{"formula": "triclinic SbBrCl2F6", "sg": "P-1", "xc": "r²SCAN+D4", "density [g/cm³]": 3.42, "energy above competing phases [meV/atom]": 8}
{"formula": "LiPdIrF6", "sg": "P-31c", "xc": "r²SCAN", "density [g/cm³]": 6.44, "energy above competing phases [meV/atom]": 12, "cohesive energy [eV/atom]": 3.90}
{"formula": "cubic LiFePd2", "sg": "Fm-3m", "xc": "GGA-PBE", "net moment [μB/atom]": 0.94}
{"formula": "AgAsSe2", "sg": "P21/c", "observed": "AgAsSe2 (rocksalt (B1), Fm-3m): band gap 0.9 eV", "xc": "HSE", "calculated least direct gap [eV]": 0.82}
{"formula": "RaTiS3", "sg": "Cmc21", "xc": "r²SCAN+rVV10", "volume [Å³/atom]": 23.8}
{"formula": "tetragonal Mg2BeP2", "sg": "P-4m2", "xc": "LAK", "calculated band gap [eV]": 0.78}
{"formula": "rhombohedral RbGdS2", "sg": "R-3m", "xc": "r²SCAN", "largest atomic moment [μB]": 6.97, "magnetisation [T]": 0.00, "lead of parallel spins over the best other order [meV per magnetic atom]": -2}
{"formula": "tetragonal RbAg2VS4", "sg": "I-42m", "xc": "r²SCAN+rVV10", "energy of formation [eV/atom]": -0.77}
{"formula": "Sm2MnFeO6", "sg": "P21/c", "xc": "r²SCAN", "energy of formation [eV/atom]": -2.89}
{"formula": "rhombohedral MnNbCl6", "sg": "R-3", "xc": "r²SCAN+U+rVV10", "remark": "the magnetic order is undecided", "net moment [μB/atom]": 0.00}
{"formula": "Heusler Rh2MnGe", "sg": "Fm-3m", "xc": "r²SCAN", "density [g/cm³]": 10.07, "cohesive energy [eV/atom]": 5.08, "states at Fermi level [per eV per atom]": 0.28}
{"formula": "Ba2Ni3Sb4", "sg": "Ibam", "xc": "r²SCAN+rVV10", "volume [Å³/atom]": 24.7}
{"formula": "tetragonal Cs2TlScF6", "sg": "I4/m", "case": "gap: HSE06, wavelength: 589, thickness: 500", "xc": "an independent-particle absorption spectrum (r²SCAN, shifted to HSE06's gap)", "calculated height of the onset of absorption above the band gap [eV]": 0.27, "spread of the onset of absorption between polarisations [eV]": 0.00, "absorption coefficient at 589 nm [per μm]": 0.00, "limiting solar efficiency of a film 500 nm thick [%]": 0.0, "refractive index at 589 nm": 1.63, "birefringence at 589 nm": 0.001}
{"formula": "cubic Sc3PbN", "sg": "Pm-3m", "xc": "GGA-PBE", "density [g/cm³]": 6.53, "energy above competing phases [meV/atom]": -27, "cohesive energy [eV/atom]": 5.16, "states at Fermi level [per eV per atom]": 0.68}
{"formula": "orthorhombic InTeI", "sg": "Pmn21", "xc": "r²SCAN+rVV10", "net moment [μB/atom]": 0.00}
{"formula": "orthorhombic Rb2TlTaS4", "sg": "Ama2", "xc": "r²SCAN+rVV10", "calculated band gap [eV]": 3.11}
{"formula": "RaMnO(BO3)", "sg": "P21/m", "xc": "r²SCAN+U+rVV10", "remark": "the magnetic order is undecided", "net moment [μB/atom]": 0.57}
{"formula": "SrMnO3", "sg": "P63/mmc", "observed": "SrMnO3 (4H hexagonal perovskite, P63/mmc): band gap 2.5 eV (film, UV-Vis transmission)", "xc": "r²SCAN+U", "calculated least direct gap [eV]": 2.71}
{"formula": "Na2SrTiO4", "sg": "I-4", "xc": "r²SCANh", "calculated least direct gap [eV]": 4.98, "density [g/cm³]": 3.12, "energy above competing phases [meV/atom]": 94}
{"formula": "tetragonal CaNiSi3", "sg": "I4mm", "xc": "r²SCAN", "net moment [μB/atom]": 0.00}
{"formula": "tetragonal CaZr2H7", "sg": "I41md", "xc": "r²SCAN", "volume [Å³/atom]": 9.9}
{"formula": "tetragonal MnSb2", "sg": "P43212", "observed": "MnSb2 (Pnnm): ordered moment 2.7 μB (for Mn, 4 K, powder neutron diffraction)", "xc": "r²SCAN+rVV10", "largest atomic moment [μB]": 4.27, "magnetisation [T]": 0.00, "lead of parallel spins over the best other order [meV per magnetic atom]": -92.9}
{"formula": "orthorhombic GdMnGe2O7", "sg": "Cmme", "xc": "r²SCAN+U", "volume [Å³/atom]": 11.5}
{"formula": "Sc2W3Ir3", "sg": "P4/mmm", "xc": "r²SCAN", "volume [Å³/atom]": 16.4}